Simulation summary

[GGA-PBEsol] As1 Cu2 K4 Sb1 (No. 38), -2% uniaxial strain along [100]: hole effective mass m_h* harmonically averaged over directions = 1.629 m_0
[r2SCAN+rVV10] Se4 Te2 V1 W2 (No. 156): total magnetic moment per atom = 0.1 μB/atom
[r2SCAN+rVV10] Au2Cu3NiIn2 (Amm2): ΔH_f = 0.0 eV atom⁻¹
[GGA-PBEsol] Cu1 Fe1 Nb3 (No. 69), -1.5% biaxial strain in the (001) plane: mean density of states in a window of roughly ±0.2 eV centred on E_F = 1.111 states/eV per atom, strain-induced change in total energy = 3.107 meV atom⁻¹, ⟨σ_∥⟩ (tension positive) = -2.258 GPa
[HSE06+D3] C6H16CoN10O8 (No. 2), +1.2% biaxial strain in the (001) plane: largest atomic spin magnetic moment = 2.757 Bohr magnetons
[BEEF-vdW] Cs2RhCl4IBr (I4mm): mean density of states in a window of roughly ±0.2 eV centred on E_F = 0.896 states/eV per atom, spin polarisation in the vicinity of the Fermi level = -68.92 %, largest atomic spin magnetic moment = 0.452 Bohr magnetons
[PBEsol+SOC] Al5 Fe1 Mn4 (No. 123): total magnetic moment per atom = 0.9 μB/atom
[MS-B86bl] S1 Sc3 Se2 (No. 71): mean density of states in a window of roughly ±0.2 eV centred on E_F = 0.506 states/eV per atom
[GGA-PBEsol] NaCl-type indium monophosphide, +0.8% uniaxial strain along [110]: volume per atom = 20 Å³ per atom; vs experiment: unstrained InP (F-43m): volume 25.41 Å³/atom (diffraction)
[MACE-MPA-0+D3(BJ) (machine-learned potential)] trigonal elemental selenium (No. 152), +4.5% uniaxial strain along [11-20]: min. optical phonon freq. at Γ (imag. as negative) = 80.24 cm^-1
[vdW-DF2] Pd1 Sr1 Te1 (No. 109): ΔH_f = -1.1 eV atom⁻¹
[PET-OMAD-S (machine-learned potential)] Au1 C2 Ge1 Mo4 (No. 187), -0.8% uniaxial strain along [11-20]: volume per atom = 13 Å³ per atom
[HSE] Ga1 Ni4 Sb1 Zr2 (No. 164), +1% uniaxial strain along [1-100]: computed bandgap energy = 0.0 eV
[HSE06+D3] C8H8N4O2 (P21/c), at 0.5 GPa: lattice parameter a = 6.547 angstrom, b lattice parameter = 3.889 angstrom, c-axis lattice parameter = 15.16 angstrom, volumetric mass density = 1.681 g/cm^3, mean NN distance = 1.135 angstrom, distance from hydrogen to the closest atom in its first coordination shell = 1.006 angstrom
[r2SCAN+rVV10] Ba2Sr4N3H3 (C2/m), +1.5% biaxial strain in the (010) plane: CBM effective mass = 0.59 m_0
[PBEsol+DMFT] S4 Se1 Ti1 (No. 10), on the lattice of ZrSeS4: largest persistent d-electron local moment in the paramagnet = 0.017 Bohr magnetons, max. instantaneous d moment = 1.440 Bohr magnetons
[rev-vdW-DF2] Cl4 K1 Sb1 (No. 12) (remark: doubtful): CBM effective mass = 0.80 m_0
[GGA-PBEsol] MoRu12 (Im-3), on the lattice of MoAl12: mean density of states in a window of roughly ±0.4 eV centred on E_F = 1.351 states/eV per atom
[HSE] Fe1 Li1 Mg1 O3 (No. 44), -1.5% uniaxial strain along [001]: largest atomic spin magnetic moment = 4.162 Bohr magnetons
[SevenNet-l3i5 (machine-learned potential)] Tl2Ti2O7 (C2/m): ΔH_f = -1.9 eV atom⁻¹
[BLYP] IrRh7 (Fm-3m): ΔH_f = 0.0 eV atom⁻¹
[GGA-PBEsol] Ag1 Au1 Ga2 Sm1 (No. 129): spin polarisation in the vicinity of the Fermi level = 84.63 %, largest atomic spin magnetic moment = 5.454 Bohr magnetons
[GGA-PBEsol] Ca1 Ga4 O7 (No. 15), +0.8% uniaxial strain along [100]: CBM effective mass = 0.35 m_0
[r²SCAN] Cu3 In1 Pb1 S4 (No. 40), on the lattice of BaCu3InS4: median photon energy of the optical transitions = 3.983 eV
[GGA-PBEsol] Sc2Ir3PdSi4 (P-4m2): volume per atom = 16 Å³ per atom
[optPBE-vdW] Co1 Fe14 Pb1 (No. 65): mean density of states in a window of roughly ±0.4 eV centred on E_F = 0.926 states/eV per atom, spin polarisation in the vicinity of the Fermi level = -3.27 %, largest atomic spin magnetic moment = 2.359 Bohr magnetons
[HSE06+D3] periodobenzene (C6I6) (No. 14), -2.25% biaxial strain in the (001) plane: computed minimum direct band gap = 2.175 eV, hole effective mass m_h* harmonically averaged over directions = 1.424 m_0
[PET-MAD-S 1.6 (machine-learned potential)] Cu2 Ge1 Sb2 Sr1 (No. 164) (remark: without LO-TO splitting): top zone-centre optical mode = 154 cm^-1
[PET-OMAD-S (machine-learned potential)] Nb2 Se3 (No. 11), +4.5% shear strain between [001] and [010]: strain-induced change in total energy = 4.595 meV atom⁻¹, tangential stress = 1.730 GPa
[MN15-L] L12 titanium trialuminide, -1.5% biaxial strain in the (001) plane: mean density of states in a window of roughly ±0.2 eV centred on E_F = 0.527 states/eV per atom, Fermi-surface average of v_F = 5.494 10⁵ m/s
[optB88-vdW] β-SnS (Cmcm), -1% biaxial strain in the (010) plane: computed minimum direct band gap = 0.719 eV; vs experiment: unstrained SnS (orthorhombic, Pnma): smallest direct gap 1.3 eV
[EAM (force field)] Co3 Fe4 Pt2 (No. 44): bulk elastic modulus = 174 GPa